Simulation summary

1. Sc2InGaN4 (#65): PET-OMAD-S (machine-learned potential) (remark: without LO-TO splitting) highest phonon wavenumber at q = 0 (without LO–TO splitting) 625 cm⁻¹
2. BaAl2O4 (P6322), +1.5% uniaxial strain along [1-100]: HSE06 (remark: without LO-TO splitting) highest phonon wavenumber at q = 0 (without LO–TO splitting) 977 cm⁻¹
3. V3ZnC2 (#194): PET-MAD-S 1.6 (machine-learned potential) (remark: without LO-TO splitting) highest phonon wavenumber at q = 0 (without LO–TO splitting) 696 cm⁻¹
4. GeTe2 (#164): HSE06 (remark: without LO-TO splitting) highest phonon wavenumber at q = 0 (without LO–TO splitting) 164 cm⁻¹
5. Rb4Na2PAs (#187): HSE06 (remark: without LO-TO splitting) highest phonon wavenumber at q = 0 (without LO–TO splitting) 161 cm⁻¹
6. TaPt5 (#65), 4 GPa: EAM (force field) (remark: without LO-TO splitting) highest phonon wavenumber at q = 0 (without LO–TO splitting) 166 cm⁻¹
7. Mg4HgSe2Te3 (Imm2): HSEsol (remark: without LO-TO splitting) highest phonon wavenumber at q = 0 (without LO–TO splitting) 301 cm⁻¹
8. SnSi3C6 (#8), 10 GPa: PET-OMat-S (machine-learned potential) (remark: without LO-TO splitting) highest phonon wavenumber at q = 0 (without LO–TO splitting) 1068 cm⁻¹
9. Cs2SrMgBi2 (#115): SevenNet-l3i5 (machine-learned potential) (remark: without LO-TO splitting) highest phonon wavenumber at q = 0 (without LO–TO splitting) 160 cm⁻¹
10. Li2SrSiS4 (#121): r2SCAN (remark: without LO-TO splitting) highest phonon wavenumber at q = 0 (without LO–TO splitting) 517 cm⁻¹
11. VSb2 (I4/mcm): r2SCAN (remark: without LO-TO splitting) highest phonon wavenumber at q = 0 (without LO–TO splitting) 237 cm⁻¹
12. InGaAs2 (Cm), on the lattice of InGaSb2: r2SCAN (remark: without LO-TO splitting) highest phonon wavenumber at q = 0 (without LO–TO splitting) 188 cm⁻¹
13. Rh3Pt3Au2Zn4 (#139): r2SCAN (remark: without LO-TO splitting) highest phonon wavenumber at q = 0 (without LO–TO splitting) 240 cm⁻¹
14. RhCu5 (#65): r2SCAN (remark: without LO-TO splitting) highest phonon wavenumber at q = 0 (without LO–TO splitting) 256 cm⁻¹
15. solid hydrogen peroxide (HO) (P41212): vdW-DF-cx (remark: without LO-TO splitting) highest phonon wavenumber at q = 0 (without LO–TO splitting) 2806 cm⁻¹
16. xenotime YPO4: PBEsol (remark: without LO-TO splitting) highest phonon wavenumber at q = 0 (without LO–TO splitting) 1037 cm⁻¹; vs experimental value: highest zone-centre phonon 1058 cm⁻¹ (Raman)